First-principles data

According to rev-vdW-DF2, CaISbSr (#160) has a net magnetization of 0.00 μB per atom.

According to Boltzmann equation in r2SCAN, Cs2O3Pb2 (#52) (temperature: 300) has a r2SCAN Boltzmann-equation mean phonon linewidth relative to frequency at room temperature of 9.70 %.

At the r2SCAN level, Ta5Be12Bi28 (P3m1) shows a net magnetization of 0.00 μB per atom.

According to r2SCAN, B2Be (#191) has a current spin polarization P (majority minus minority) of 0.00 %, a smallest principal value of the plasma frequency tensor of 8.52 eV, an ω_p (maximum over directions) of 11.98 eV, a ρλ of 7.1 10⁻¹⁶ Ω m², a best-axis ρλ product of 5.3 10⁻¹⁶ Ω m² and a ρλ along the worst axis of 8.5 10⁻¹⁶ Ω m².

At the r2SCAN level, MnInAlS4 (I-4) shows a max. atomic moment of 4.22 μB, a magnetic polarization J of 0.00 T and an energy gain of the FM state over the most stable alternative spin configuration of -5 meV per magnetic atom.

At the HSE06 level, As4Sn11 (#216) shows a calculated smallest valence-to-conduction band separation at the same k-point of 0.23 eV.

At the r2SCAN level, SrCaNi2H6 (Fm-3m) shows a smallest principal value of the plasma frequency tensor of 5.15 eV, an ω_p (maximum over directions) of 5.15 eV, an unscreened plasma frequency along a of 5.15 eV, a plasma frequency ω_p along b of 5.15 eV, an ω_p,c of 5.15 eV and an rms Fermi velocity of 7.44 10⁵ m/s.

At the r2SCAN level, B7BeVZr3 (#156) shows a volume per atom of 9.9 Å³ per atom.

At the r2SCAN+U level, AlCo3Cu4O8 (#194) shows a net magnetization of 0.00 μB per atom.

According to r2SCAN+rVV10, the (11-21) surface of Ag2MgTe2 (P-3m1) (remark: perhaps lowered by a distortion) has a surface energy σ of 0.52 J m-2.

As measured, PbTiO3 (P4mm) has a formation enthalpy of -1191 kJ/mol (single crystal, 298 K, Knudsen effusion mass spectrometry with DSC heat capacities). According to HSE06, pre-perovskite PbTiO3 (I4/m) has an E_form of -2.38 eV atom⁻¹.

According to r2SCAN, Cu3Si2 (01-18) (#166) has a surface energy σ of 1.05 J m-2.